compound  space group  system  functional  result  measured
calcium hafnium oxide  R-3  -  DFT-r2SCAN  theoretical E_g (direct) 5.72 eV  -
Ta5Zn  Cmmm  -  DFT-r2SCAN  shear modulus G 82 GPa; modulus of elasticity 215 GPa  -
rutile magnesium difluoride (110) surface  P4_2/mnm  -  DFT-r2SCAN  ΔE_ads(CO) with the XC functional of this run -0.44 eV; internal bond length r of CO(ads) 1.120 Å  -
CsHf12In3Bi3  P-3m1  -  r2SCAN+rVV10  mean specific surface energy of the Wulff polyhedron 0.40 J/m²; proportion of the equilibrium particle surface occupied by the dominant facet type 82 %; Wulff shape flatness 8.27; Wulff shape elongation 1; Wadell sphericity of the Wulff polyhedron 0.48  -
TaNi5TeSe (010) surface  Cmmm  treated as non-magnetic  r2SCAN+rVV10  WF 4.46 eV  -
K2Cu2HfTe4  C2/m  -  DFT-r2SCAN  ΔE_f -0.84 eV per atom  -
ScSbO3  R-3  -  r2SCAN+rVV10  exfoliation energy 14.3 meV/Å²  -
AgSbO3  R-3c  (01-15) surface  DFT-r2SCAN  surface energy σ 1.06 J/m²  -
Ga12SbP11  Cm  -  r2SCAN+rVV10  density ρ 4.34 g/cm³; decomposition energy ΔE_d (compound minus competing phases) 34 meV per atom; crystal binding energy relative to isolated atoms 3.71 eV per atom  -
Hf2OsCd  P4/nmm  -  DFT-r2SCAN  density ρ 14.19 g/cm³; decomposition energy ΔE_d (compound minus competing phases) 98 meV per atom; crystal binding energy relative to isolated atoms 5.81 eV per atom; total density of states (TDOS) at E_F 0.59 per eV per atom  -
W2Sb  I4/mmm  -  DFT-r2SCAN  total magnetic moment per atom 0.00 μ_B/atom  -
Cu5GaSi2Se8  P1  -  r2SCANh  ΔE_f -0.44 eV per atom  -
VO(NO3)3  P2_1/c  -  r2SCAN+rVV10  theoretical electronic band gap 3.41 eV  -
LiAl2SbTe2  I-4m2  -  G₀W₀@r2SCAN  theoretical electronic energy gap E_g in the G0W0 approximation 2.48 eV  -
NaRhSn (101) surface  Pnma  -  RPBE  O adsorption energy (RPBE) 0.31 eV; DFT-RPBE CO adsorption energy -1.89 eV; difference in adsorption energy (O minus CO) calculated with the RPBE functional 2.20 eV  -
Hg2(HF)(OH)2F2  P21  (001) surface  r2SCAN+rVV10  ionization energy (IE) calculated with a semilocal XC functional 8.27 eV; electron affinity at the semilocal level 6.44 eV  -
PbIn4Te3  I4/mcm  -  r2SCAN+rVV10  shear modulus G 17 GPa; modulus of elasticity 43 GPa  -
Zr4TiN  C2/m  -  DFT-r2SCAN  total magnetic moment per atom 0.00 μ_B/atom  -
Ba3PtZrSe3S3  Cc  -  DFT-r2SCAN  shear modulus G 22 GPa; modulus of elasticity 56 GPa  -
AgBi4ReO10 (01-1) surface  P-1  -  DFT-r2SCAN  surface energy σ 0.36 J/m²  -
CsAlTe2  C2/c  -  r2SCAN+rVV10  shear modulus G 6 GPa; modulus of elasticity 17 GPa  -
epsilon-Ag3Sn  Pmmn  -  r2SCAN+rVV10  volume 18.4 Å³/atom  volume 18.49 Å³/atom (diffraction)
Be2WMoN4  Pmn21  -  DFT-HSE06  theoretical electronic band gap 1.68 eV  -
Cu5AlS4  I-4  -  DFT-HSE06  theoretical electronic band gap 2.38 eV  -